Benchmark for Na4CuMo3O12 (P-1)

Volume
- calculated, r2SCAN+U: 14.15 Å³/atom
- calculated, r²SCAN: 14.13 Å³/atom
- lab: 14.29 Å³/atom (diffraction)